Within LDA, AlB3N4 (Pm) is found to have a calculated smallest direct gap of 3.474 eV.
Within PBEsol, Pb3GeO8 (R-3) is found to have a shear modulus (Hill average) of 69.23 GPa, a Young's modulus (Hill average) of 182.6 GPa, an elastic constant C11 of 276.7 GPa, an elastic constant C12 of 133.0 GPa, an elastic constant C13 of 96.42 GPa and an elastic constant C33 of 305.6 GPa.
Within LDA, ZnCsSb (P63/mmc) is found to have an energy of formation of -0.39 eV per atom.
BiLaSc2O6 (Cc) was studied in HSE06, where its calculated band gap equals 4.50 eV.
AlPt2Ti (Fm-3m) was studied in EAM (force field), where its elastic constant C11 equals 128.7 GPa, its elastic constant C12 equals 147.2 GPa and its elastic constant C44 equals 58.54 GPa.
Within MS2, rock-salt CdO (biaxially strained by -1.5% in the (110) plane) is found to have a volume of 12.8 Å³ per atom. Measurements on unstrained CdO (Fm-3m) find a volume of 12.94 Å³/atom (diffraction).
Within DD-RSH-CAM, Cd2ZnC3N6 (C2/m) is found to have a calculated smallest direct gap of 4.687 eV.
ZnSc2Nb3 (P4/mmm) was studied in r2SCAN, where its lowest optical phonon at the zone centre (negative if imaginary) equals 64.96 cm⁻¹.
TiSiC2 (P3m1) (external pressure of 6 GPa) was studied in HSE06, where its calculated smallest direct gap equals 1.706 eV.
KNa2As (Fm-3m) was studied in TASK, where its mean electron mass equals 0.22 electron masses.
Within r2SCAN, Ca8CoPt (Fm-3m) is found to have a density of 2.731 g/cm³, a mean distance to the nearest neighbour of 3.001 Å, a lattice constant a of 11.18 Å, a mean distance from Co to its 6 nearest neighbours of 2.752 Å and a mean distance from Pt to its 6 nearest neighbours of 2.839 Å.
Within HSE12s+SOC, Zr2SSeTe2 (P3m1) ([11-20] axis strained uniaxially by -0.8%) is found to have a density of states within about 0.2 eV of the Fermi level of 0.229 states/eV per atom.
Within PBEsol, MgLi (P-6m2) (remark: doubtful) is found to have a resistivity at 300 K of 9.9 μΩ cm.
Within r2SCAN, V2ZnTe4 (C2/m) is found to have a volume of 24.9 Å³ per atom.
SnFBr (C2/m) (at 6 GPa) was studied in rVV10, where its lowest optical phonon at the zone centre (negative if imaginary) equals 47.69 cm⁻¹.
Lu2CS (P63/mmc) was studied in PBEsol, where its density equals 9.653 g/cm³, its mean distance to the nearest neighbour equals 2.500 Å, its lattice constant a equals 3.558 Å, its lattice constant c equals 12.37 Å and its mean distance from the Lu site to its 3 nearest neighbours equals 2.421 Å.